Computed values

When orthorhombic LaMg₂Ni (space group Cmcm, no. 63) is calculated with PBE, the calculated band gap is 0.00 eV.
When tetragonal NaMg₂InS₄ (space group I4̄2m, no. 121) is calculated with r2SCAN, the volume is 24.6 Å³/atom.
When orthorhombic BaLa₂Cr₂TiO₉ (space group Cmmm, no. 65) is calculated with PBEsol+DMFT at 600 K, the magnetic ions' share of the states at the poorer edge of the gap by DMFT, taken as 0 if there is no gap or a wide band sets it is 40 %.
We ran PBE on tetragonal ScVSi (space group P4/nmm, no. 129) and found that its calculated band gap is 0.00 eV.
We ran r²SCAN+rVV10 on ZrCl (space group R-3m) and found that its calculated band gap is 0.00 eV.
We ran HSE06 on CsAgSe (space group I4/mmm) and found that its energy of formation is -0.80 eV/atom.
When monoclinic Lu₂SbS₃I₃ (space group P2₁/m, no. 11) is calculated with r²SCAN+D4, the calculated least direct gap is 1.89 eV.
We ran r2SCAN on trigonal KSiO(BO₃) (space group P321, no. 150) and found that its calculated band gap is 4.56 eV.
When Cs3BaI5 (space group R-3c) is calculated with r2SCAN, the density is 3.82 g/cm³, the energy above competing phases is 68 meV/atom and the cohesive energy is 2.97 eV/atom.
We ran PBE on hexagonal Zr₂GaN (space group P6₃/mmc, no. 194) and found that its shear modulus is 91 GPa and its Young's modulus is 227 GPa.
We ran r²SCAN+rVV10 on orthorhombic NbO₂I (space group Ama2, no. 40) and found that its density is 5.41 g/cm³, its energy above competing phases is -20 meV/atom and its cohesive energy is 5.71 eV/atom.
We ran r²SCAN+rVV10 on AgFe2GaTe4 (space group I-42m) and found that its calculated band gap is 0.22 eV.
We ran r2SCAN on trigonal MgBe₂P₂ (space group P3̄m1, no. 164) and found that its shear modulus is 64 GPa and its Young's modulus is 157 GPa.
We ran r²SCAN+U on RuVO5 (space group Cmc21) and found that its largest atomic moment is 1.04 μB, its magnetisation is 0.00 T and its lead of parallel spins over the best other order is -166 meV per magnetic atom.
We ran r2SCAN on hexagonal CaCuSb (space group P6₃/mmc, no. 194) and found that its net moment is 0.00 μB/atom.
We ran r2SCAN on monoclinic CuNi₄O₅ (space group C2/m, no. 12) and found that its density is 6.87 g/cm³, its energy above competing phases is 25 meV/atom and its cohesive energy is 4.73 eV/atom.
When LiMn2FeO4 (space group I-42m) is calculated with r²SCAN+U, the largest atomic moment is 3.96 μB, the magnetisation is 0.60 T and the lead of parallel spins over the best other order is -239.3 meV per magnetic atom.
In the lab, SrGaSiH (P3m1) shows a volume of 19.00 Å³/atom (diffraction). We ran r2SCAN on trigonal SrGaSiH (space group P3m1, no. 156) and found that its volume is 18.7 Å³/atom.
We ran r²SCAN+rVV10 on monoclinic Lu₃ScTe₆ (space group C2/m, no. 12) and found that its energy of formation is -1.47 eV/atom.
We ran PBE on rhombohedral BeB (space group R3̄m, no. 166) and found that its shear modulus is 72 GPa and its Young's modulus is 192 GPa.
We ran HSE06 on orthorhombic CsAsO₃ (space group C222₁, no. 20) and found that its calculated band gap is 5.42 eV.
When Ti2N2BrF (space group P-1) is calculated with r²SCAN+rVV10, the energy of formation is -2.07 eV/atom.
Experimentally, Cd(OH)2 (hexagonal, P-3m1) has a formation enthalpy of -561 kJ/mol (298 K). We ran r²SCAN+D3 on orthorhombic Cd(OH)₂ (space group Pna2₁, no. 33) and found that its energy of formation is -1.15 eV/atom.
When orthorhombic CeMn₂Co₃P₃ (space group Cmcm, no. 63) is calculated with PBE, the net moment is 0.00 μB/atom.
We ran PBE on tetragonal TaNbS (space group P4/nmm, no. 129) and found that its net moment is 0.00 μB/atom.
We ran r2SCAN on MgCu3H (space group Pm-3m) and found that its net moment is 0.00 μB/atom.
When BSF (space group P-3m1) is calculated with rev-vdW-DF2, the calculated least direct gap is 4.48 eV.
When monoclinic CoF₃ (space group C2/c, no. 15) (transition: Néel) is calculated with PBE+U fit to orders, mean field, the mean-field Néel temperature by the fit to orders is 694 K.
We ran r2SCAN on orthorhombic LuPtIn (space group Pnma, no. 62) and found that its density is 12.81 g/cm³, its energy above competing phases is 27 meV/atom, its cohesive energy is 5.19 eV/atom and its states at Fermi level is 0.44 per eV per atom.
We ran HSE06 on orthorhombic Mg₃MnS₄ (space group Cmmm, no. 65) and found that its narrowing of the HSE06 gap on aligning the spins is 0.26 eV and its HSE06 gap with parallel spins is 2.98 eV.
When orthorhombic MnFe₂C (space group Pnma, no. 62) is calculated with r2SCAN, the net moment is 1.88 μB/atom.
We ran r2SCAN on trigonal LaEuO₂S (space group P3m1, no. 156) and found that its density is 6.30 g/cm³, its energy above competing phases is 16 meV/atom and its cohesive energy is 6.08 eV/atom.